Calculated properties

Within TM, MoVSi$_{2}$ [P2/m, No. 10] is found to have a calculated band gap of 0.00 eV.
Co2AuSi2 [P4/mbm] was studied in DFT (PBEsol), where its elastic constant C33 equals 411.1 GPa, its elastic constant C44 equals 45.82 GPa, its Poisson's ratio (Hill average) equals 0.352, its longitudinal speed of sound in a polycrystal equals 5.527 km/s, its transverse speed of sound in a polycrystal equals 2.643 km/s and its elastic Debye temperature equals 386.7 K.
Ba$_{2}$SrCaSe$_{4}$ [Cmmm, No. 65] was studied in DFT (LDA), where its hole mass (harmonic mean over directions) equals 0.401 m_e, its shear modulus (Hill average) equals 27.53 GPa, its Young's modulus (Hill average) equals 69.28 GPa, its highest zone-centre vibration of the computed cell equals 176.4 cm⁻¹, its Poisson's ratio (Hill average) equals 0.258 and its longitudinal speed of sound in a polycrystal equals 4.165 km/s.
Within r2SCAN+D3(BJ), ilmenite-type LiNbO3 [R-3] (remark: without LO-TO splitting) is found to have a top optical phonon of 793 cm-1. Measurements on LiNbO3 (R-3) find a highest zone-centre phonon of 738 cm⁻¹ (powder, Raman scattering).
Pb7SnS8 [Fm-3m] was studied in PET-OMat-S (machine-learned potential), where its bulk modulus equals 51 GPa.
Within HSEsol, ScSb [P6$_{3}$/mmc, No. 194] (pressure: 1 GPa) is found to have a density of states within about 0.2 eV of the Fermi level of 0.153 states/eV per atom and a mean Fermi velocity of 5.871 10⁵ m/s.
Within DFT (LDA), ScTiS [P4/nmm] (remark: doubtful: it includes the strain energy of another functional's geometry) is found to have an energy of formation of -1.30 eV/atom.
Within r2SCAN+rVV10, PtPdSe4 [P21/c] (+4.5% biaxial strain in the (001) plane, other dimensions held) is found to have an energy relative to the unstrained cell of 54.09 meV/atom and a mean in-plane stress, positive in tension of 7.974 GPa.